Computed values

Formula  Symmetry  Case  experimental value  Functional  Remark  Result
HfZrCrN3  I4mm  (110) surface, 9.0 Å film  -  PBE  -  workfunction 2.64 eV
PdNi2  P-3m1  v_Pd^{0} defect, supercell of 27 atoms  -  PBE  -  average outward displacement of the defect's nearest neighbors -0.043 Å; maximum change in position of a host atom 0.062 Å
ordered Hf0.5Zr0.5S2  P2/m  2D sheet, 1L  -  LDA  -  ionization potential 6.52 eV
ordered Cd0.5Zn0.5S  P3m1  (11-20) face, t_film = 7.9 Å  -  PBEsol  -  mean NN distance 2.346 Å; slab thickness d between the centres of the outermost atoms 6.715 Å; shortest nearest-neighbor distance 2.237 Å
TaNb3Se8  P2/m  V substituting for Nb (site 1 of 2), 1 in 6  -  PBEsol  -  unit cell dimension a 5.713 Å; cell parameter along the b axis 3.396 Å; c 12.96 Å; mean dopant–neighbour distance over the 6 closest atoms 2.489 Å; per-atom volume change ΔV/V_0 -1.595 %
Cd2HgS2Se  P3m1  As substituting for S (next to 3 Cd and 1 Hg), 1 in 12  -  PBE  -  unit cell dimension a 4.278 Å; c 21.06 Å; mean dopant–neighbour distance over the 4 closest atoms 2.620 Å; per-atom volume change ΔV/V_0 0.669 %
ordered InP0.5Sb0.5  R3m  (11-20) face, t_film = 8.8 Å  -  RPBE  -  electron affinity (EA) 3.55 eV
ilmenite-type MnNiO3  R-3  -  saturation moment per atom 0.088 μB (298 K, room temperature, not ground state)  PBE  not the ground state; doubtful  magnetic moment per atom 1.00 μB per atom
In2GaAs3  Imm2  (100) face, t_film = 8.4 Å  -  PBE  doubtful: it includes the strain energy of another functional's geometry  surface energy σ 0.44 J/m^2
Sn2GeSi  Cm  -  -  PBE  -  average distance between Sn and its 4 nearest neighbours 2.659 Å
L12 Pd3Pt  -  -  -  SevenNet-0 (machine-learned potential)  -  volume per atom 15.5 Å³/atom
CrMn2O6  -  Sb_Cr defect in a sheet, site fraction 1/4  -  PBE  -  workfunction 6.99 eV
TiNbB2  Amm2  (010) face, t_film = 4.9 Å  -  LDA  -  workfunction 3.76 eV
C15 TiCo2  -  -  -  PBEsol  -  DOS within ~0.4 eV of E_F 1.391 states/eV per atom
L21 NbRu2Al  -  (110) face, t_film = 6.5 Å  -  r2SCAN  -  mean NN distance 2.599 Å; slab thickness d between the centres of the outermost atoms 4.535 Å; shortest nearest-neighbor distance 2.555 Å
TiSSe  P3m1  2D sheet, 1L  -  optB88-vdW  doubtful  workfunction 5.69 eV
dhcp Cu  -  (0001) face, t_film = 14.5 Å  -  PBEsol+D3(BJ)  -  DOS within ~0.2 eV of E_F 0.323 states/eV per atom
δ-AuSn  P6_3/mmc  -  volume 22.35 Å³/atom (diffraction)  LDA  -  volume per atom 22.0 Å³/atom
NbP  I4_1md  -  bulk modulus 207 GPa (synchrotron XRD in a diamond anvil cell)  PET-MAD-S 1.6 (machine-learned potential)  -  bulk elastic modulus 169 GPa
ordered CdS0.5Se0.5  R-3m  (11-20) face, t_film = 7.9 Å  -  revPBE  doubtful: it includes the strain energy of another functional's geometry  surface energy σ 0.31 J/m^2
ordered Ga0.5Al0.5  Pm  Zn_Al defect (next to 8 Al and 4 Ga), site fraction 1/16  -  r2SCAN  doubtful  DOS within ~0.4 eV of E_F 0.321 states/eV per atom
Au  -  (111) face, t_film = 12.0 Å  work function 5.3 eV (single crystal, (111) face)  PBE  -  workfunction 5.20 eV
YN  -  thin (001)-oriented layer, roughly 15 Å in thickness, outermost Y sites occupied by La  -  PBE0@PBE  doubtful  calculated smallest direct gap 1.886 eV
AlB5N6  R3  v_N^{0} defect (site 1 of 4), supercell of 48 atoms  -  PBE  -  net magnetic moment of the simulation cell (spin only) 1 μ_B; largest local magnetic moment (spin contribution) 0.570 μ_B